1. Heusler CeAg2In: r2SCAN meta-GGA DOS near EF (about ±0.2 eV) 0.546 states/eV per atom, mean Fermi velocity ⟨vF⟩ 4.191 10⁵ m/s, spin polarization ratio near the Fermi energy 31.16 %, highest spin magnetic moment among all atomic sites 0.967 Bohr magnetons; vs expt.: ordered moment = 0.97 μB (L2_1 (Heusler), for Ce, neutron diffraction)
2. VSnPtSe6 (Cm): r²SCAN+D3(BJ) density 6.894 g/cm³, nearest-neighbor distance averaged over all atoms 2.537 Å, cell parameter a 19.48 Å, lattice parameter b 3.695 Å, lattice parameter c 5.612 Å, lattice angle β of the conventional cell 90.81 °
3. Sc2Ge2Se7 (C2/m): r2SCAN meta-GGA DOS near EF (about ±0.4 eV) 0.166 states/eV per atom
4. Ni3In2Sb (P6/mmm): PBEsol+DMFT theoretical Eg 0.00 eV
5. Y2SH4 (R-3m): HSEsol theoretical Eg 1.68 eV
6. Mn3ZnC (Pm-3m): DFT-LDA DOS near EF (about ±0.4 eV) 1.147 states/eV per atom, spin polarization ratio near the Fermi energy -3.53 %, highest spin magnetic moment among all atomic sites 1.356 Bohr magnetons; vs expt.: ordered moment = 1.6 μB (cubic, for Mn, ferromagnetic cubic phase, between 233 K and 380 K)
7. LaZrAs2 (R-3m): HSE06 hybrid DFT (remark: without LO-TO splitting) maximum zone-center phonon frequency (no LO-TO splitting) 225 cm⁻¹
8. K3Cu3P2 (R-3m), at 2 GPa: DFT (PBEsol) cell volume per atom 21.2 A^3/atom; vs expt.: K3Cu3P2 (R-3m) at ambient pressure: volume = 23.53 Å³/atom (diffraction)
9. MgAg2Zn (Fm-3m): DFT-LDA elastic stiffness c44 64.99 GPa, Poisson's ratio from the Hill-averaged bulk and shear moduli 0.370
10. SrGeS2 (R-3m): PET-OMat-S (machine-learned potential) softest optical mode frequency at q = 0 (negative if unstable) -40.55 cm⁻¹
11. Ta4NiAl (I422): DFT (PBEsol) bulk modulus 206 GPa
12. Ga3AlAsSb3 (P3m1): DFT (PBEsol) (remark: without LO-TO splitting) maximum zone-center phonon frequency (no LO-TO splitting) 324 cm⁻¹
13. VRh3 (Pm-3m), +1.2% uniaxial strain along [001]: PET-MAD-S 1.6 (machine-learned potential) softest optical mode frequency at q = 0 (negative if unstable) 137.2 cm⁻¹
14. Sn4SSe2Te (R3m): HISS theoretical Eg 0.38 eV
15. ordered PbS0.25Te0.75 (C2/m): r2SCAN meta-GGA cell parameter a 14.99 Å, lattice parameter b 4.522 Å, lattice parameter c 7.815 Å, density 7.914 g/cm³, nearest-neighbor distance averaged over all atoms 3.124 Å, lattice angle β of the conventional cell 99.92 °
16. Mg6Al2N (Fm-3m), on the lattice of Mg6Ga2N: DFT (PBEsol) EPC constant λ 0.329, conduction-electron mean free path at 300 K 11.56 nm